Computed values

[r2SCAN] cubic CeSn₃ in #221: enthalpy of formation = -0.5 eV per atom [experiment: formation enthalpy -234 kJ/mol (give or take 0.021, by direct calorimetry)]
[PBEsol] tetragonal SrPd₂As₂ in #139: enthalpy of formation = -0.8 eV per atom
[r2SCAN] CuPt-ordered Ga2AsP in R3m: enthalpy of formation = -0.5 eV per atom
[HSE06] tetragonal AgCd₂AlSe₄ in #121: enthalpy of formation = -0.8 eV per atom
[r²SCAN+rVV10] rhombohedral Sr₂AsBr in #166: enthalpy of formation = -1.8 eV per atom
[r²SCAN+rVV10] tetragonal Y₅AgTe₄ in #87: enthalpy of formation = -1.3 eV per atom
[r2SCAN] orthorhombic Ti₄GeN₂ in #63: enthalpy of formation = -1.4 eV per atom
[r2SCAN] trigonal Hg₂SeS in #154: enthalpy of formation = -0.2 eV per atom
[r2SCAN] rhombohedral Na₄Au₃Al in #160: enthalpy of formation = -0.2 eV per atom
[r2SCAN] cubic Ta₃Al₂C in #213: enthalpy of formation = -0.5 eV per atom
[r²SCAN0] 2H-copper(I) aluminate in #194: enthalpy of formation = -2.4 eV per atom
[r2SCAN] hexagonal SrIn₂P₂ in #194: enthalpy of formation = -0.8 eV per atom